DFT results

When SiAs in P63/mmc is calculated with r2SCAN+rVV10, the volume is 23 Å³/atom. In experiments on ZrB12 (Fm-3m), the volume is 7.81 Å³/atom (140 K, diffraction). When ZrB12 in Fm-3m is calculated with DFT-r2SCAN, the volume is 8 Å³/atom.